Computed values

r2SCAN gives the (11-20) facet of Ag2Al5 (R-3m, No. 166) (thickness t = 4.3 Å) (remark: doubtful: it includes the strain energy of another functional's geometry) a surface energy of 1.01 J/m2. r2SCAN gives CsGaS2-mC16 (C2/c, No. 15) a volume of 31.5 Å³/atom. As measured, CsGaS2 (C2/c) has a volume of 30.83 Å³/atom (diffraction). PBE+D3(BJ) predicts that a sheet of HfSnS4 (C2/m) (2 layers) has a cleavage energy of 0.35 J/m2. MACE-MPA-0 (machine-learned potential) gives the (100) facet of CoCdAs (P4/nmm, No. 129) (thickness t = 6.0 Å) a surface energy of 0.63 J/m2.